Task: estimate the r²SCAN+SOC result for ScPt6Cd (P4/mmm) (on the lattice of ScPt6Zn).
Answer: DOS within ~0.2 eV of EF 0.757 states/eV per atom

Task: estimate the optB88-vdW result for GaAlSSe2 (P43) (remark: doubtful: it includes the strain energy of another functional's geometry).
Answer: heat of formation -0.79 eV per atom

Q: What does HSE12 give for Y2GaAl (P4/mmm)?
A: The DOS within ~0.2 eV of EF is 0.236 states/eV per atom and the average Fermi velocity is 7.751 10⁵ m/s.

Task: estimate the r²SCAN result for Ni4Pt3Ge4 (P3m1).
Answer: volume per atom 14.2 A^3/atom

Task: estimate the GFN1-xTB (tight binding) result for Pb3CdSe2Te2 (R3m).
Answer: volume per atom 27.6 A^3/atom

Task: estimate the PET-OMat-S (machine-learned potential) result for Ga4NP2As (Cm) (+1.5% uniaxial strain along [001]).
Answer: volume per atom 19.0 A^3/atom

Q: What does PBEsol give for Al2InVSr2S8 (P-42m)?
A: The heat of formation is -1.27 eV per atom.

Task: estimate the PBEsol result for HgAgKS2 (P-1).
Answer: volume per atom 26.3 A^3/atom

Task: estimate the PBEsol result for Nb6Cr5Ni (Immm) (-2.4% uniaxial strain along [001]).
Answer: DOS within ~0.4 eV of EF 0.940 states/eV per atom, E_strained − E_unstrained 3.850 meV/atom and stress along the uniaxial loading direction (positive for tension) -3.827 GPa

Q: What does r²SCAN give for YSiGe (P63/mmc) (remark: doubtful)?
A: The DOS within ~0.2 eV of EF is 0.477 states/eV per atom.

Q: What does r²SCAN give for L21 AlCo2Nb (P = 4 GPa)?
A: The computed energy gap is 0.00 eV.

Task: estimate the EAM (force field) result for Ni8Pt (I4/mmm).
Answer: volume per atom 11.1 A^3/atom

Q: What does LDA give for Nb3Te2 (I4/mmm)?
A: The computed energy gap is 0.00 eV.

Q: What does CHGNet 0.3.0 (machine-learned potential) give for Co2C (Pnnm)?
A: The volume per atom is 9.2 A^3/atom.
Experimentally, it has a volume of 9.38 Å³/atom (diffraction).

Q: What does HSE06 give for SnCu2 (P63/mmc)?
A: The DOS within ~0.2 eV of EF is 0.214 states/eV per atom.

Task: estimate the r²SCAN result for Co6V5Si (Cmmm).
Answer: magnetization M 0.91 μ_B/atom

Q: What does r²SCAN give for V3As2 (P4/m) (remark: doubtful)?
A: The magnetization M is 0.54 μ_B/atom.

Task: estimate the PBEsol result for LiNaGe2Cl6 (R3) (remark: doubtful).
Answer: volume per atom 25.3 A^3/atom

Q: What does HSE03 give for Ga2AgPd (P4/mmm) (fixed PdCuGa2 cell)?
A: The DOS within ~0.2 eV of EF is 0.184 states/eV per atom and the average Fermi velocity is 13.19 10⁵ m/s.

Task: estimate the rVV10 result for C18H4Br4N4S4 (P-1).
Answer: isotropic shear modulus μ (Hill approximation) 8.24 GPa, Hill-averaged Young's modulus 21.57 GPa and Poisson's ratio from the Hill-averaged bulk and shear moduli 0.308

Q: What does PBEsol give for AuRbSe (Cmcm) (-2% biaxial strain parallel to (001))?
A: The total (electronic + ionic) dielectric constant is 9.7.

Task: estimate the r²SCAN result for NiSrSO6 (P312).
Answer: directional harmonic mean hole mass ⟨1/mh*⟩⁻¹ 2.553 m_0

Q: What does SOGGA give for Al8Ni2Rh4IrAg (Imm2)?
A: The DOS within ~0.4 eV of EF is 0.427 states/eV per atom.

Task: estimate the r²SCAN+D3(BJ) result for C6H4S4 (P21/c) (P = 1.5 GPa).
Answer: lattice parameter a 13.31 angstrom, b-axis length 3.740 angstrom, c lattice constant 17.54 angstrom, D_calc 1.954 g/cc, average nearest-neighbour interatomic distance 1.305 angstrom and minimum first-shell distance around S 1.733 angstrom

Task: estimate the r²SCAN+D3(BJ)-ATM result for BiAuTe (C2/c) (+1.6% biaxial strain parallel to (001)).
Answer: volume per atom 29.5 A^3/atom

Q: What does MACE-MPA-0 (machine-learned potential) give for Sr2NiCu (P63/mmc) (remark: without LO-TO splitting)?
A: The highest phonon wavenumber at q = 0 (without LO–TO splitting) is 184 cm⁻¹.

Task: estimate the LDA result for W6PtAl (Pm-3) (remark: doubtful).
Answer: DOS within ~0.2 eV of EF 0.393 states/eV per atom

Task: estimate the GW (G0W0@HSE06) result for VS2H (R3m) (+1% uniaxial strain along [1-100]).
Answer: computed minimum direct energy gap 3.018 eV

Task: estimate the rigid-ion Morse (force field) result for Ti3SrBa2O9 (Cm) (+3% shear, axes [001] and [100]) (remark: doubtful).
Answer: E_strained − E_unstrained 4.511 meV/atom and tangential stress 3.834 GPa

Q: What does LDA (VWN) give for Ga2CuNiPt4 (P4/mmm)?
A: The DOS within ~0.2 eV of EF is 0.533 states/eV per atom.

Task: estimate the AM05 result for Zn6Fe (Fm-3m) (spin-paired calculation).
Answer: DOS within ~0.4 eV of EF 0.452 states/eV per atom

Q: What does r²SCAN+rVV10 give for Pt2MoSe3Te3 (P3m1)?
A: The D_calc is 8.603 g/cc, the average nearest-neighbour interatomic distance is 2.603 angstrom, the lattice parameter a is 3.780 angstrom, the c lattice constant is 17.25 angstrom and the mean distance between the molybdenum site and the 6 closest atoms is 2.690 angstrom.